r2SCAN+D3(BJ) predicts that tetradymite (Bi2Te2S) in R-3m has a formation energy per atom of -0.36 eV/atom.
DFT-HSE06 predicts that CsMgAgS2 in Cmme (-3% biaxial strain in the (010) plane) has a calculated lowest direct bandgap of 3.225 eV, an E_strain of 8.005 meV atom⁻¹ and a mean in-plane normal stress in the tension-positive convention of -1.587 GPa.
PET-OMAD-S (machine-learned potential) predicts that BP in P6_3/mmc has an energy difference ΔE with respect to the zincblende phase of 1144 meV atom⁻¹.
WC gives Ni5Sb in Cmmm a near-Fermi-level density of states (DOS, window half-width ≈ 0.4 eV) of 1.329 states/eV per atom.
r2SCAN+rVV10 predicts that Ta3MnS8 in R-3m has a calculated band-gap energy of 0.00 eV.
DFT-r2SCAN predicts that Na2InGaTe4 in I-4 has an atomic volume of 36.1 Å³/atom.
DFT-PBEsol predicts that spinel MgV2O4 in Fd-3m (+0.8% uniaxial strain along [001]) (remark: not the ground state) has an atomic volume of 10.4 Å³/atom. Experimentally, unstrained MgV2O4 (Fd-3m) has a volume of 10.66 Å³/atom (diffraction).
DFT-HSE06 predicts that ScInAl2N4 in C2/m (+2% biaxial strain in the (001) plane) has a calculated band-gap energy of 3.09 eV.
vdW-DF3-opt1 gives TiGe2 in P6_222 a near-Fermi-level density of states (DOS, window half-width ≈ 0.2 eV) of 0.459 states/eV per atom.
rSCAN gives TaNbCN in P-3m1 an atomic volume of 11.3 Å³/atom.
vdW-DF-cx gives Sc2NbSiO7 in Cm (remark: doubtful: a missing or small moment may come from starting with too little spin, or none) a calculated band-gap energy of 0.00 eV.
DFT-HSE06 gives SrIn2P2 in R-3m (on the lattice of CaIn2P2) a calculated band-gap energy of 1.17 eV.
DD-r2SCANH gives Ca2NF in Fd-3m a calculated band-gap energy of 3.87 eV.
DFT-r2SCAN gives KGeBi in R3m a formation energy per atom of -0.25 eV/atom.
PET-OMAD-S (machine-learned potential) gives YGa2AlN4 in Pmm2 an atomic volume of 12.5 Å³/atom.
DFT-PBEsol predicts that CaIrAu in Imma has a formation energy per atom of -0.45 eV/atom.
r2SCANh gives AgBO2 in C2/m a calculated band-gap energy of 2.91 eV.
PET-OMAD-S (machine-learned potential) gives Ag2GaAlO4 in Pnnm (remark: without LO-TO splitting) a top zone-centre optical mode of 708 cm⁻¹.
DFT-r2SCAN gives HgAlTlSnBr4 in Cm a formation energy per atom of -0.69 eV/atom.
DFT-PBEsol predicts that rutile-type ZrO2 in P4_2/mnm (remark: without LO-TO splitting) has a top zone-centre optical mode of 768 cm⁻¹. In the lab, ZrO2 (monoclinic, P21/c) shows a highest zone-centre phonon of 757 cm⁻¹ (highest Raman-active mode, Raman spectroscopy).
DFT (LDA) gives RbAgF2 in R-3m (remark: without LO-TO splitting) a top zone-centre optical mode of 512 cm⁻¹.
r2SCAN+D3(BJ) gives K2HfI6 in R-3 (remark: without LO-TO splitting) a top zone-centre optical mode of 152 cm⁻¹.
vdW-DF3-opt1 gives wurtzite InN in P6_3mc (+1.5% shear strain between [1-100] and [0001]) an E_strain of 0.500 meV atom⁻¹ and a shear stress τ of 0.689 GPa.
DFT-HSE06 gives Co2B in I4/mcm (+1.6% biaxial strain in the (001) plane, other dimensions held) a magnetic moment per atom of 1.02 μ_B/atom. In the lab, unstrained Co2B (Al2Cu type, I4/mcm) shows a saturation moment per atom of 0.507 μB (bulk magnetic measurements).